Computed values

With DFT-PBEsol, we obtain for Zn2STe (P3m1) (+1.2% biaxial strain in the (11-20) plane) an energy relative to the unstrained cell of 2.336 meV/atom and a mean in-plane stress, positive in tension of 1.326 GPa.
With DFT-r2SCAN, we obtain for VAu$_{3}$ (Pm$\bar{3}$m) a mean Fermi velocity of 3.369 10⁵ m/s.
Calculations on ordered Mg$_{0.125}$Cd$_{0.875}$Te (P3m1) with DFT-r2SCAN yield a lowest optical phonon at the zone centre (negative if imaginary) of 28.14 cm⁻¹, a mean lattice thermal conductivity at 300 K of 3.973 W/(m K), a lattice thermal conductivity across the c axis at 300 K of 3.772 W/(m K), a lattice thermal conductivity along the c axis at 300 K of 4.375 W/(m K) and a mean lattice thermal conductivity at 300 K with a single isotope of each element of 4.020 W/(m K).
Calculations on MoRu$_{2}$Ni (P$\bar{6}$m2) (under 6 GPa) with DFT-r2SCAN yield a resistivity times mean free path, ρλ (in the basal plane) of 5.361 10⁻¹⁶ Ω m² and a resistivity times mean free path, ρλ (along c) of 6.444 10⁻¹⁶ Ω m².
With r2SCAN+rVV10, we obtain for V$_{2}$Mn (I4/mmm) a density of states within about 0.2 eV of the Fermi level of 0.463 states/eV per atom and a mean Fermi velocity of 5.152 10⁵ m/s.
Calculations on Sr$_{2}$Ir$_{3}$Ge (R$\bar{3}$m) with optB88-vdW yield a formation energy of -0.50 eV per atom.
With HSE06+BSE, we obtain for ilmenite-type ZnGeO3 (R-3) (+2.4% biaxial strain in the (0001) plane) a refractive index at 589 nm with excitons of 2.039.
With DFT-r2SCAN, we obtain for Ba2ScBiO6 (R-3) (remark: doubtful) a hole mass (harmonic mean over directions) of 1.196 m_e.
With DFT-HSE06, we obtain for Al$_{2}$NP (P$\bar{4}$m2) (-1.6% uniaxial deformation along [100]) a theoretical band gap of 0.00 eV.
Calculations on CsCl-type RuHf with DFT (LDA) yield a volume of 16.1 Å³ per atom. Experiment gives it a volume of 16.77 Å³/atom (diffraction).
Calculations on Zr4Se3S5 (Cm) with rVV10 yield a density of 4.344 g/cm³, a mean distance to the nearest neighbour of 2.617 Å, a lattice constant a of 12.97 Å, a lattice constant b of 7.488 Å, a lattice constant c of 6.000 Å and a β of the conventional cell of 90.69 °.
With PET-OMat-S (machine-learned potential), we obtain for NaCaClBr2 (Cmcm) a volume of 28.9 Å³ per atom.
Calculations on CrCu$_{3}$As$_{2}$ (P$\bar{4}$m2) with r2SCAN+rVV10 yield a density of states within about 0.2 eV of the Fermi level of 0.451 states/eV per atom, a spin polarisation near the Fermi level of 51.11 % and a largest spin moment on one atom of 2.669 μB.
With DFT-r2SCAN, we obtain for AgPbSeF (P4/nmm) a theoretical smallest direct gap of 1.954 eV.
With DFT-r2SCAN, we obtain for FeRh$_{2}$In (P4/mmm) (under 3 GPa) a lowest optical phonon at the zone centre (negative if imaginary) of 138.2 cm⁻¹.
Calculations on Ga$_{2}$AlAsBi$_{2}$ (P3m1) with TM yield a formation energy of 0.06 eV per atom.
Calculations on Ca$_{5}$Pd (P$\bar{6}$2m) with DFT-r2SCAN yield a density of 2.530 g/cm³, a mean distance to the nearest neighbour of 3.389 Å, a lattice constant a of 6.587 Å, a lattice constant c of 5.359 Å and a mean distance from the Ca site to its 12 nearest neighbours of 3.658 Å.
Calculations on CaScAg$_{2}$Pb$_{2}$ (P$\bar{3}$m1) with DFT-HSE06 yield a formation energy of -0.37 eV per atom.
Calculations on WCu$_{3}$ (Pm$\bar{3}$m) with DFT-HSE06 yield a magnetic moment of 0.51 μB per atom.
Calculations on hexagonal boron nitride (+0.75% uniaxial deformation along [1$\bar{1}$00]) with TASK yield a theoretical band gap of 5.78 eV. In the lab, unstrained BN (h-BN, P63/mmc) shows a band gap of 6.1 eV.
With MACE-MPA-0 (machine-learned potential), we obtain for Sn$_{2}$Sb$_{2}$Te$_{2}$Se$_{3}$ (Cm) (remark: doubtful: the cell and its end members may not have kept one structure) an energy of mixing from Sn2Sb2Se5 and Sn2Sb2Te5 in the Cm structure of 16.83 meV/atom.
With PET-MAD-S 1.6 (machine-learned potential), we obtain for LuSc$_{5}$N$_{6}$ (P$\bar{3}$m1) a lowest optical phonon at the zone centre (negative if imaginary) of 91.77 cm⁻¹.
Calculations on Ta$_{5}$Pd (P4/mmm) with BEEF-vdW yield a volume of 17.9 Å³ per atom.
Calculations on platinum digermanide (Fm$\bar{3}$m) (fixed PtSn$_{2}$ cell) with r2SCAN+rVV10 (remark: doubtful) yield a mean Fermi velocity of 7.787 10⁵ m/s.
Calculations on magnesium titanium trioxide (C2/m) with PET-OMAD-S (machine-learned potential) yield a bulk modulus of 120 GPa. In experiments on MgTiO3 (R-3), the bulk modulus is 161 GPa (single crystal, high-pressure single-crystal X-ray diffraction).
Calculations on Mg$_{6}$Tl$_{2}$N (Fm$\bar{3}$m) with DFT-r2SCAN yield a lattice constant a of 8.846 Å, a density of 5.457 g/cm³, a mean distance to the nearest neighbour of 2.373 Å and a mean distance from Tl to its 12 nearest neighbours of 3.128 Å.
With DFT-PBEsol, we obtain for Cu$_{2}$ZnSiS$_{2}$Se$_{2}$ (Fmm2) (under 2 GPa) (remark: without LO-TO splitting) a highest zone-center phonon of 465 cm⁻¹.
Calculations on Li2CaCl2Br2 (Cmmm) with DFT-HSE06 yield an electron effective mass of 0.42 electron masses.
With SevenNet-l3i5 (machine-learned potential), we obtain for Ca$_{4}$Ag$_{3}$AuP$_{4}$ (Imm2) a volume of 21.3 Å³ per atom.
With SCAN0, we obtain for Al2PSb (P3m1) (+1% biaxial strain in the (0001) plane) a theoretical band gap of 1.78 eV.
With GFN1-xTB (tight binding), we obtain for FeSi-type cobalt monosilicide (-1.2% uniaxial deformation along [110]) an energy relative to the unstrained cell of 1.047 meV/atom and a uniaxial stress, positive in tension of -2.474 GPa.
With HSE06+D3(BJ), we obtain for titanium tritelluride (P2$_{1}$/m) (under 2 GPa) (remark: without LO-TO splitting) a highest zone-center phonon of 292 cm⁻¹.